formula  symmetry  system  theory  result  experiment
Mg4VO5  I4/mmm  -  r2SCAN  net magnetic moment μ 0.00 μB/atom  -
ordered MgSe0.5S0.5  R-3m  -  r2SCAN  E_form -1.56 eV per atom  -
Te4O11F2  C2221  -  r2SCAN  V/N 11.2 Å³ per atom  -
Bi2MoO5Br2  Amm2  -  optB86b-vdW  ρ_calc 6.25 g/cc; signed distance to the hull of all other phases (positive above) 97 meV/atom  -
LiCeIrSi2  P4/nmm  -  r2SCAN  V/N 17.8 Å³ per atom  -
Hf3GaC  Pm-3m  -  PBE  E_form -0.47 eV per atom  -
Eu3(AsO4)2  R-3m  -  r2SCAN  E_form -2.45 eV per atom  -
La2CuFeO6  P21/c  -  r2SCAN  ρ_calc 6.95 g/cc; signed distance to the hull of all other phases (positive above) 15 meV/atom; cohesive energy (E_coh) 5.88 eV per atom  -
cubic perovskite AgNbO3  -  -  HSE06  calculated minimum vertical gap between the valence and conduction bands 3.03 eV  AgNbO3 (Pbcm): band gap = 2.8 eV (polycrystal, UV-vis absorption)
CsPbH3  Pm-3m  -  r2SCAN  net magnetic moment μ 0.00 μB/atom  -
SrAu2S2  I41/amd  -  HSE06  calculated band-gap energy 2.42 eV  -
ZrSe2S  P21/m  -  r2SCAN+rVV10  ρ_calc 5.13 g/cc; signed distance to the hull of all other phases (positive above) -22 meV/atom; cohesive energy (E_coh) 4.95 eV per atom  -
CrVO4  Cc  -  r2SCAN  net magnetic moment μ 0.50 μB/atom  -
PtPb4  P4/nbm  -  r2SCAN  calculated band-gap energy 0.00 eV  band gap = 0 eV (tetragonal, related to C16, a metal, no gap)
VNiB  Cmcm  -  r2SCAN  ρ_calc 7.04 g/cc; signed distance to the hull of all other phases (positive above) 43 meV/atom; cohesive energy (E_coh) 5.75 eV per atom; density of states at the Fermi energy 0.61 per eV per atom  -
CsPH2  P21  -  r2SCAN  E_form -0.38 eV per atom  -
Zr3Tl  Pm-3m  -  r2SCAN  incompressibility 101 GPa  -
double perovskite NaLaMgWO6  C2/m  -  HSE06  calculated band-gap energy 4.63 eV  -
CuMn4Ti3O12  P1  -  r2SCAN  E_form -2.48 eV per atom  -
RbAuS  Cmcm  -  r2SCAN+rVV10  incompressibility 21 GPa  -
SrLaCuCoO5  Pmm2  -  HSE06  V/N 12.6 Å³ per atom  -
InAlTeO6  P42nm  -  r2SCAN  shear modulus of elasticity 105 GPa; Young's modulus (Y) 269 GPa  -
CsFeF3  C2/c  -  r2SCAN+U  V/N 16.3 Å³ per atom  CsFeF3 (P63/mmc): volume = 16.31 Å³/atom (diffraction)
Li2CO3  P42mc  -  HSE06  calculated band-gap energy 6.86 eV  Li2CO3 (C2/c): optical gap = 7.5 eV (roughly, between 7.1 and 7.6 eV by the onset's assumed shape, at 295 K, by reflection electron energy loss spectroscopy)
Li2AuSb  F-43m  -  r2SCAN  net magnetic moment μ 0.00 μB/atom  -
U2N2Te  I4/mmm  -  r2SCAN  ρ_calc 10.76 g/cc; cohesive energy (E_coh) 6.23 eV per atom  density = 10.64 g/cm³ ((Na0.25Bi0.75)2O2Cl type, X-ray density)
Sr2C2S  P4/nmm  start: HSE06  derived from G0W0 from HSE06  band gap increase from HSE06 to G0W0 1.28 eV  -
KBi3O4F2  Cm  -  r2SCAN  ρ_calc 7.26 g/cc; signed distance to the hull of all other phases (positive above) 63 meV/atom; cohesive energy (E_coh) 3.83 eV per atom  -
LiSmS2  R-3m  -  vdW-DF-cx  E_form -1.90 eV per atom  -
SrAl2S4  I-4  -  r2SCAN+rVV10  ρ_calc 2.69 g/cc; signed distance to the hull of all other phases (positive above) 65 meV/atom; cohesive energy (E_coh) 4.75 eV per atom  -
Cs2MgGeSe4  C2  -  PBE  net magnetic moment μ 0.00 μB/atom  -
Li2MnOS  I212121  -  HSE06  calculated band-gap energy 3.15 eV  -